{"compound": "TiIr2O5", "space_group": "No. 9", "method": "HSEsol", "ΔEf [eV per atom]": -1.59}
{"compound": "Cs3AgAu2As2", "space_group": "No. 12", "method": "r2SCAN+rVV10", "V/N [Å3/atom]": 32.2}
{"compound": "ScTaON2", "space_group": "No. 12", "method": "r²SCAN", "calculated density [g cm⁻³]": 7.17, "cohesive energy [eV per atom]": 6.95}
{"compound": "Fr4SrCdPo4", "space_group": "No. 23", "system": "(211) surface plane", "method": "r2SCAN+rVV10", "specific surface energy [J/m^2]": 0.27}
{"compound": "GaHfSbO6", "space_group": "Pnc2", "method": "r2SCAN+rVV10", "ΔEf [eV per atom]": -2.49}
{"compound": "YCo2ScO6", "space_group": "No. 157", "method": "r²SCAN", "V/N [Å3/atom]": 11.3}
{"compound": "WNF", "space_group": "No. 143", "method": "r²SCAN", "ΔEf [eV per atom]": -1.41}
{"compound": "Zr8CrCo15", "space_group": "No. 166", "method": "r²SCAN", "calculated density [g cm⁻³]": 8.18, "energy above the convex hull of competing phases [meV/atom]": 49, "cohesive energy [eV per atom]": 5.19, "Fermi-level density of states [per eV per atom]": 0.64}
{"compound": "Ag2Ir2O5", "space_group": "No. 25", "method": "r²SCAN", "V/N [Å3/atom]": 12.1}
{"compound": "AgIn2O2(OH)4", "space_group": "No. 2", "system": "(01-1) surface plane", "method": "r2SCAN+rVV10", "remark": "may be polar", "specific surface energy [J/m^2]": 1.18}
{"compound": "Ba4Mn2TaSbO11F", "space_group": "No. 107", "system": "(110) surface plane", "method": "r²SCAN", "specific surface energy [J/m^2]": 1.12}
{"compound": "CaMnZnP2", "space_group": "No. 14", "method": "r²SCAN", "V/N [Å3/atom]": 19.2}
{"compound": "Pt2Al3Si", "space_group": "No. 224", "system": "(111) surface plane", "method": "RPBE", "ΔE_ads(CH3) at the RPBE level [eV]": 0.14}
{"compound": "ZnGeSiO5", "space_group": "No. 15", "method": "r2SCAN+rVV10", "ΔEf [eV per atom]": -2.25}
{"compound": "germanium(II) sulfide", "space_group": "No. 186", "method": "the relaxation of a second structure type (r2SCAN)", "change in DFT band gap on transformation to the rock-salt structure [eV]": -2.12, "relative volume change on going to the rocksalt phase [%]": -32.7}
{"compound": "Co2RhSi", "space_group": "No. 11", "method": "r²SCAN", "net magnetization [μB per atom]": 0.81}
{"compound": "Hg2Os2O7", "space_group": "Fd-3m", "method": "r²SCAN", "shear modulus [GPa]": 86, "Young's modulus E [GPa]": 225}
{"compound": "Al2SiO5", "space_group": "No. 12", "system": "(11-2) surface plane", "method": "r²SCAN", "ionization potential [eV]": 7.80}
{"compound": "YZn3GaBi4", "space_group": "No. 107", "method": "r2SCAN+rVV10", "net magnetization [μB per atom]": 0.00}
{"compound": "CoBTe3", "space_group": "No. 4", "method": "r2SCAN+rVV10", "maximum local moment m_max [μ_B]": 0.95, "spontaneous magnetization [T]": 0.00, "Fermi-level spin polarization magnitude [%]": 0.00, "magnetic energy difference ΔE = E_other − EFM (lowest-energy other order) [meV per magnetic atom]": -7}
{"compound": "Sc7Pd3H8", "space_group": "No. 123", "method": "r²SCAN", "remark": "the crystal is unstable", "energy required to liberate one H2 molecule [eV per molecule]": 2.02}
{"compound": "LaAg3Zn5", "space_group": "No. 62", "system": "treated as non-magnetic", "method": "r²SCAN", "V/N [Å3/atom]": 18.4}
{"compound": "Ag2RhHfO5", "space_group": "No. 186", "method": "r²SCAN", "V/N [Å3/atom]": 12.2}
{"compound": "YSnVS5", "space_group": "No. 11", "method": "r2SCAN+rVV10", "ΔEf [eV per atom]": -1.30}
{"compound": "CaFeIn3O4", "space_group": "No. 8", "method": "r²SCAN", "V/N [Å3/atom]": 14.1}
{"compound": "cupric molybdate-III", "experiment": "volume 11.13 Å³/atom (diffraction)", "method": "r2SCAN+U", "V/N [Å3/atom]": 11.2}
{"compound": "Ba2Sm2ZnNiMnFeO10", "space_group": "No. 115", "method": "a study of an altermagnet's splitting in HSE06 (with r2SCAN's k-mesh correction)", "remark": "from a coarse k-mesh", "mean AM spin splitting at the HSE06 level [eV]": 0.062}
{"compound": "Mg9CoPd2Au6", "space_group": "No. 162", "method": "r²SCAN", "bulk modulus [GPa]": 92}
{"compound": "FeCuC", "space_group": "No. 2", "method": "r²SCAN", "ΔEf [eV per atom]": 0.08}
{"compound": "NaZnBi", "space_group": "No. 62", "system": "(010) surface plane", "method": "r2SCAN+rVV10", "specific surface energy [J/m^2]": 0.49}
{"compound": "MnInO(AsO4)", "space_group": "No. 2", "method": "r2SCAN+U+rVV10", "calculated density [g cm⁻³]": 5.36}
{"compound": "Tl2InTaS5", "space_group": "No. 62", "method": "r²SCAN", "ΔEf [eV per atom]": -0.76}